Computed values

compound  symmetry  system  expt.  functional  remark  result
VSeSH  Pm  -  -  r2SCAN+rVV10  doubtful: it includes the strain energy of another functional's geometry  ΔHf -0.68 eV/atom
TaNbAgS4 (tantalum niobium silver sulfide)  -  neutral Ta monovacancy in a sheet, 28-atom cell  -  r2SCAN+SOC  doubtful  E_vac − EF 5.98 eV
Ca2Pt3InAl4 intermetallic  P-4m2  neutral Ca self-interstitial, 30-atom cell  -  r2SCAN  -  electronic DOS in a window of about ±0.4 eV centered on the Fermi energy 0.429 states/eV per atom
Mg4Pt3 intermetallic  R-3m  (0001) face, 7.1 Å film  -  GAM  -  E_surf 0.70 J/m^2
TiNb2Cu intermetallic  P4mm  neutral H interstitial, 32-atom cell, from the pure elements  -  r2SCAN  -  defect formation energy -0.46 eV
Ti2SiAsTe2  -  neutral Te monovacancy in a sheet, 24-atom cell  -  PBEsol  -  electronic DOS in a window of about ±0.4 eV centered on the Fermi energy 0.481 states/eV per atom
Ca3Au2Zn9  C2/m  neutral Au-on-Ca antisite (next to 2 Au and 14 Zn), 28-atom cell, from the pure elements  -  MACE-MPA-0 (machine-learned potential)  -  defect formation energy 1.48 eV
Ge2SSe  P3m1  Sb substituting for S (site 1 of 3), 1 in 12  -  r2SCAN  doubtful: it includes the strain energy of another functional's geometry  substitution energy 1.02 eV
Mg2Sc3Hf intermetallic  P4/mmm  In at the Mg position, 1 in 8  -  r2SCAN+SOC  -  electronic DOS in a window of about ±0.4 eV centered on the Fermi energy 0.951 states/eV per atom
Ag2PdF4  -  (010) film, about 9 Å thick (on the ordered crystal's own axes), with Cl for the outermost F  -  HSEsol  -  conduction band minimum below the vacuum level 4.13 eV
MgInBr3 (magnesium indium bromide)  Pnma  -  volume 28.69 Å³/atom (diffraction)  PBEsol  -  average volume per atom 27.7 Å³ per atom
Au8Ag3Al2  Cmmm  (010) surface, 14.9 Å film  -  MACE-MPA-0 (machine-learned potential)  -  E_surf 0.94 J/m^2